First-principles data

With r2SCAN, we obtain for PbZrO$_{3}$ (Pbam) a ΔH$_{f}$ of -2.71 eV atom⁻¹.

Calculations on Zr$_{2}$Ir$_{3}$Ga (P6$_{3}$/mmc) with r2SCAN yield a ΔH$_{f}$ of -0.86 eV atom⁻¹.

With r2SCAN, we obtain for the (001) surface of BaAgAs (P4/nmm) a surface formation energy of 0.30 J/m^2.

With our DFT code (PBEsol), we obtain for Si: the Si(001) surface with 1 N and 1 H added, and 3 Si removed, structure 13a755 an energy referenced to the starting point of -1.37 eV.

With HSE06, we obtain for PbCu$_{2}$O$_{2}$ (C2/c) a theoretical band gap E$_{g}$ of 1.49 eV. Experimentally, it has a band gap of 1.7 eV (powder, optical measurement).

Calculations on GaSe, doped with 10^17.2 cm⁻³ Be, grown at 900 °C with anion share 0.7 with VASP (PBEsol with hybrid band edges) yield a log₁₀ of the valence-band hole concentration in cm⁻³ of 12.49, a decimal logarithm of the compensation charge density in cm⁻³ of 17.19, a log10 concentration at the solubility limit (at./cm³) of 18.05 and a dopant supersaturation of -0.330 eV.

Calculations on RuAsSe (P2$_{1}$/c) with r2SCAN+rVV10 yield a volume of 17.5 Å3/atom.

With PBE, we obtain for the (10-12) surface of BaNiP (P63/mmc) (no spin) an electron work function of 2.89 eV.